{"formula": "MgSn4SeTe4", "sg": "I4mm", "xc": "PET-OMat-S (machine-learned potential)", "volume [Å³ per atom]": 30.8}
{"formula": "tetragonal Hg4 Se5 Sn1", "sg": "#139", "xc": "mBEEF", "volume [Å³ per atom]": 24.3}
{"formula": "B1 GeC", "xc": "GFN1-xTB (tight binding)", "volume [Å³ per atom]": 10.6}
{"formula": "rhombohedral As4 Se3", "sg": "#166", "case": "at 1.5 gigapascals", "xc": "vdW-DF3-opt1", "volume [Å³ per atom]": 21.7}
{"formula": "monoclinic Ca4 Ni1 Ru3 Zn2", "sg": "#8", "xc": "PBEsol", "volume [Å³ per atom]": 19.7}
{"formula": "cubic Pd3 V1", "sg": "#221", "xc": "SCAN+rVV10", "volume [Å³ per atom]": 14.2, "experiment": "Pd3 V1 (I4/mmm): volume 14.34 Å³/atom (diffraction)"}
{"formula": "tetragonal In1 Sc1 Zr1", "sg": "#107", "xc": "r²SCAN", "volume [Å³ per atom]": 22.9}
{"formula": "cubic In4 Mg1 O8 Zn1", "sg": "#216", "case": "-0.75% [111] uniaxial strain", "xc": "PBEsol", "volume [Å³ per atom]": 12.7}
{"formula": "cubic Be3 Hg1 Te4", "sg": "#215", "case": "(110) biaxial strain, ε = -3%", "xc": "LDA", "volume [Å³ per atom]": 23.3}
{"formula": "thortveitite-type Lu2Si2O7", "case": "at 12 gigapascals", "xc": "r²SCAN", "volume [Å³ per atom]": 11.7, "experiment": "Lu2Si2O7 (C2/m) at ambient pressure: volume 12.51 Å³/atom (293 K, diffraction)"}
{"formula": "orthorhombic Au5 Mo1", "sg": "#65", "xc": "EAM (force field)", "remark": "not the ground state", "volume [Å³ per atom]": 17.1}
{"formula": "spinel Ni2GeO4", "case": "at 12 gigapascals", "xc": "PET-OMat-S (machine-learned potential)", "volume [Å³ per atom]": 9.7}
{"formula": "cubic Cs2 H6 K1 Ru1", "sg": "#225", "xc": "r2SCAN+rVV10", "volume [Å³ per atom]": 17.2}
{"formula": "rhombohedral Mo1 V1 Zr2", "sg": "#166", "xc": "MACE-MPA-0 (machine-learned potential)", "volume [Å³ per atom]": 18.7}
{"formula": "Ta2NbRu6Pt3", "sg": "C2/m", "case": "at 6 GPa", "xc": "r²SCAN", "volume [Å³ per atom]": 14.5}
{"formula": "tetragonal Al1 Cu1 Ta1", "sg": "#107", "xc": "PBEsol", "volume [Å³ per atom]": 14.5}